DFT results

formula	symmetry	case	functional	width of each of the two Ce³⁺ emission bands at 300 K [meV]
YAl3Se6	P-31c, trigonal	-	a calculation of Ce³⁺'s light (r²SCAN+U ΔSCF and a learned potential's force constants)	149
NaLa(CN2)2	I422	-	a calculation of Ce³⁺'s light (r²SCAN+U ΔSCF and a learned potential's force constants)	177
LaYI2Cl4	R32	site: La1	a calculation of Ce³⁺'s light (r²SCAN+U ΔSCF and a learned potential's force constants)	320
yttrium oxyiodide	P4/nmm, tetragonal	-	a calculation of Ce³⁺'s light (r²SCAN+U ΔSCF and a learned potential's force constants)	171